Simulation summary

* orthorhombic Ti3Fe4Ge4 [Immm]: DFT (r2SCAN) net spin moment 0.00 μ_B/atom
* orthorhombic Sc14MgZr [Amm2]: DFT (r2SCAN) net spin moment 0.13 μ_B/atom
* tetragonal NbMnIr2 [P4/mmm]: DFT (r2SCAN) net spin moment 0.00 μ_B/atom
* tetragonal Cs4PuS4 [I-42m]: r²SCAN+rVV10 net spin moment 0.00 μ_B/atom
* rhombohedral Ba3CeTiS6 [R-3c]: r²SCAN+rVV10 net spin moment 0.09 μ_B/atom
* MoNi6Pd [P4/mmm]: DFT (r2SCAN) net spin moment 0.00 μ_B/atom
* monoclinic CsTlCo2Br6 [C2/c]: r²SCAN+U+rVV10 net spin moment 0.00 μ_B/atom
* cubic La4Pt6O19 [I23]: DFT (r2SCAN) net spin moment 0.07 μ_B/atom
* orthorhombic Mg2GaCrN4 [Pmn21]: DFT (r2SCAN) net spin moment 0.12 μ_B/atom
* monoclinic CrTa2Te2Se4 [Pc]: r²SCAN+rVV10 net spin moment 0.00 μ_B/atom
* monoclinic Li2HgPuCl8 [P2/m]: r²SCAN+rVV10 net spin moment 0.33 μ_B/atom
* ScHf5Ru4 [P4/mmm]: DFT (r2SCAN) net spin moment 0.00 μ_B/atom
* Hf4NiIr [I422]: DFT (r2SCAN) net spin moment 0.08 μ_B/atom
* Eu2NiH6 [I4/mmm]: DFT (r2SCAN) net spin moment 1.53 μ_B/atom
* trigonal NiAs2O6 [P-31m]: r²SCAN+U net spin moment 0.00 μ_B/atom
* monoclinic VRhPt [C2/m]: DFT (r2SCAN) net spin moment 0.00 μ_B/atom
* KAgMnI4 [I-4]: r²SCAN+U+rVV10 net spin moment 0.00 μ_B/atom
* tetragonal Ba3MnO5 [I4/mcm]: r²SCAN+U net spin moment 0.00 μ_B/atom
* monoclinic AgVS2 [C2/m]: DFT (r2SCAN) net spin moment 0.00 μ_B/atom
* triclinic BiVS2 [P-1]: DFT (r2SCAN) net spin moment 0.00 μ_B/atom
* orthorhombic RbFeSeS [Immm]: r²SCAN+rVV10 net spin moment 0.00 μ_B/atom
* rhombohedral Pb2ZnNiO6 [R3]: r²SCAN+U net spin moment 0.00 μ_B/atom
* triclinic NaGdP2S6 [P-1]: DFT (r2SCAN) net spin moment 0.70 μ_B/atom
* tetragonal Mn6RuPt [P4/mmm]: DFT (r2SCAN) net spin moment 0.94 μ_B/atom
* monoclinic RbPuVS4 [P21/m]: r²SCAN+rVV10 net spin moment 0.86 μ_B/atom
* FeF3 [R-3]: r²SCAN+U+rVV10 net spin moment 0.00 μ_B/atom
* monoclinic CaPu(PO4)2 [C2/m]: r²SCAN+U net spin moment 0.33 μ_B/atom
* C26H32Cl2N4NiO2 [P-1]: r²SCAN+rVV10 net spin moment 0.03 μ_B/atom
* rhombohedral (O2)PtF6 [R-3]: r²SCAN+rVV10 net spin moment 0.00 μ_B/atom
* Y4Mg3Ir [P4/mmm]: DFT (r2SCAN) net spin moment 0.07 μ_B/atom
* Eu2(HPO3)3 [P-1]: DFT (r2SCAN) net spin moment 0.71 μ_B/atom
* FePt3 [Cmmm]: DFT (r2SCAN) net spin moment 1.11 μ_B/atom [experiment: Fe0.25Pt0.75 (alloy, Fm-3m): saturation moment per atom = 0.94 μB (4.2 K, magnetization)]